Simulation summary

[DFT-LDA] 2H-Si0.5Ge0.5, +3% biaxial (0001) strain at constant perpendicular cell length (remark: without LO-TO splitting): highest-frequency Γ mode without LO–TO splitting = 389 cm^-1; vs expt.: Si0.5Ge0.5 (diamond-type random alloy, Fd-3m): highest zone-centre phonon = 490 cm⁻¹ (film, 300 K, Raman scattering)
[DFT (PBE)] tetragonal TiNbCo6 intermetallic in P4/mmm: D(E) averaged from about 0.2 eV below to about 0.2 eV above EF = 1.040 states/eV per atom
[DFT (PBEsol)] rhombohedral ordered Zr0.5Ti0.5C in R-3m: basal-plane ρλ = 28.31 10⁻¹⁶ Ω m², ρ0 × λ (∥ c) = 24.08 10⁻¹⁶ Ω m²
[PET-MAD-S 1.6 (machine-learned potential)] PtBi2 in P-3m1: cell volume per atom = 27.4 Å^3/atom; vs expt.: PtBi2 (Pa-3): volume = 25.08 Å³/atom (diffraction)
[DFT (PBE)] tetragonal lead hafnium titanium oxide (Pb2HfTiO6) in I4/m (remark: doubtful): harmonic average of the effective mass of holes over crystal directions = 0.663 m₀
[DFT (PBEsol)] tetragonal titanium vanadium oxide (TiVO4) in I-4m2, lattice parameters set to TiNbO4 values: calculated electronic band gap = 0.00 eV
[DFT (PBE)] monoclinic ordered NiGe0.25Si0.75 in P21, P = 8 GPa: D(E) averaged from about 0.4 eV below to about 0.4 eV above EF = 0.264 states/eV per atom
[DFT (PBE)] trigonal Cd3HgSe2Te2 in P3m1: formation energy from the elements = -0.46 eV per atom
[DFT-LDA] cubic barium tin oxide in Pm-3m: longitudinal sound velocity vl (polycrystalline) = 6.425 km/s, S-wave velocity of the polycrystalline material = 3.760 km/s, Debye temperature (elastic) = 517.7 K; vs expt.: longitudinal speed of sound = 6373 m/s (ceramic, 95% dense, ultrasonic pulse-echo), transverse speed of sound = 3.814 km/s (polycrystal, 95% dense, ultrasonic pulse-echo), Debye temperature = 497 K (single crystal, calorimetric, flux-grown, undoped)
[MEAM (force field)] tetragonal Fe7CoNi6 intermetallic in P4/mmm, under uniaxial strain of -1.2% in the [001] direction: ΔE vs. the undeformed cell = 1.119 meV atom⁻¹, tension-positive uniaxial stress = -2.530 GPa
[r2SCAN meta-GGA] CuBiSe2 in R-3m: mass density = 7.970 g cm⁻³, mean NN distance = 2.762 Å, unit-cell edge length a = 4.034 Å, cell parameter along the c axis = 19.09 Å, average distance from the Cu site to its 6 nearest neighbors = 2.697 Å
[DFT (PBE)] half-Heusler ZrPdSn, (111) plane strained biaxially by +0.75%: cell volume per atom = 22.0 Å^3/atom; vs expt.: unstrained ZrPdSn (F-43m): volume = 21.05 Å³/atom (diffraction)